Calculated properties

compound  space group  case  functional  remark  result  experiment
KClF6  R-3  Br substituting for Cl, 1 in 4  r2SCAN0  -  computed largest eigenvalue gap in the neighborhood of the Fermi level 5.345 eV; computed HOMO-LUMO gap 5.345 eV  -
LaSbO4  I41/a  -  HSE06  -  average volume per atom 14 Å^3/atom  -
D022 Al3Ta  I4/mmm  Ta-site Mn, 11.1% Mn  LDA  -  electronic DOS in a window of about ±0.4 eV centered on the Fermi energy 0.220 states/eV per atom; degree of spin polarisation around E_F 5.28 %; net spin magnetization integrated over the cell 1.816 μ_B; maximum local spin moment 1.872 μ_B  -
Al7Ag4Ca3  P-1  neutral missing Al atom (10-fold site), 28-atom cell  r2SCAN+rVV10  -  electronic DOS in a window of about ±0.4 eV centered on the Fermi energy 0.386 states/eV per atom  -
PdLaMg2  Cmcm  Mg-site Al, 1 in 12  PBEsol  -  substitutional energy -0.5 eV  -
Mg2PN3  Cmc21  Mg-site Y, 1 in 16  r2SCAN+D3(BJ)-ATM  -  computed largest eigenvalue gap in the neighborhood of the Fermi level 3.393 eV; computed HOMO-LUMO gap 0.438 eV  undoped Mg2PN3 (Cmc21): band gap = 5.0 eV (powder, diffuse reflectance)
NbW3  Immm  -  r2SCAN+SOC  doubtful: the average over energy may be far from the value at the Fermi level itself, and can even change the other way  electronic DOS in a window of about ±0.4 eV centered on the Fermi energy 0.390 states/eV per atom  -
GaIn2As3  Cmc21  -  r2SCAN+D3(BJ)  -  average volume per atom 26 Å^3/atom  -
AgAu2SrGe  Imm2  -  PET-OMAD-S (machine-learned potential)  -  K_0 76 GPa  -
SnTi4Te8  F-43m  (001) face, 5.6 Å film  HSE06  -  magnetic moment 0.2 μ_B/atom  -
Cd7S6Se  R3m  S-site As (site 2 of 6), 1 in 18  r2SCAN+D3(BJ)+SOC  -  computed largest eigenvalue gap in the neighborhood of the Fermi level 1.000 eV; computed HOMO-LUMO gap 0.000 eV  -
Ni10ScLa  Pmmm  neutral La on the Ni site (site 1 of 5), 24-atom cell, from the pure elements  MACE-MPA-0 (machine-learned potential)  -  formation energy E_f 1.3 eV  -